DFT results

* magnesium zinc oxide (Mg5ZnO6) in Cmmm: PBEsol+D3(BJ) cell volume per atom 9.3 Å^3/atom
* TaNb3C4 in Pmmm, -1.5% uniaxial strain along [001]: MACE-MPA-0 (machine-learned potential) cell volume per atom 11.3 Å^3/atom
* wurtzite copper(I) chloride in P63mc, under biaxial strain of +1% in the (0001) plane: revPBE cell volume per atom 21.2 Å^3/atom; vs experiment: unstrained CuCl (P63mc): volume = 21.25 Å³/atom (diffraction)
* sodium ruthenium platinum antimonide (Na4RuPtSb4) in C2/m, under uniaxial strain of +2.25% in the [010] direction: r2SCAN+rVV10 cell volume per atom 25.1 Å^3/atom
* intermetallic MoSn2 in P6222, under biaxial strain of -1.6% in the (0001) plane: GGA-PBEsol cell volume per atom 18.7 Å^3/atom
* cubic cesium lead bromide in Pm-3m: PET-MAD-S 1.6 (machine-learned potential) cell volume per atom 41.9 Å^3/atom; vs experiment: volume = 40.45 Å³/atom (diffraction)
* Cd3S2Se in Cm: GGA-PBE cell volume per atom 27.3 Å^3/atom
* hcp rhenium in P63/mmc: GGA-PBE cell volume per atom 14.9 Å^3/atom; vs experiment: volume = 14.71 Å³/atom (diffraction)
* ordered Sn0.2Ge0.7Si0.1 in R3m: MACE-MPA-0 (machine-learned potential) cell volume per atom 25.3 Å^3/atom
* K2TaBiO6 in P4/mmm: revTPSS cell volume per atom 13.9 Å^3/atom
* CaMnSiO5 in C2/c: PBE+U cell volume per atom 11.3 Å^3/atom
* ordered Ga0.5In0.5As0.25Sb0.75 in Pm, under biaxial strain of -3% in the (100) plane: LDA cell volume per atom 28.0 Å^3/atom
* intermetallic Nd4FeIn in F-43m: GGA-PBE cell volume per atom 27.9 Å^3/atom
* cesium tantalum chloride (Cs2TaCl6) in Fm-3m: GGA-PBE cell volume per atom 32.9 Å^3/atom; vs experiment: volume = 30.10 Å³/atom (200 K, diffraction)
* ordered ZnS0.5Se0.5 in R3m: PET-OMat-S (machine-learned potential) cell volume per atom 21.9 Å^3/atom
* tungsten molybdenum oxide (W2MoO9) in P-3m1, under uniaxial strain of +1.5% in the [0001] direction: SevenNet-l3i5 (machine-learned potential) cell volume per atom 14.4 Å^3/atom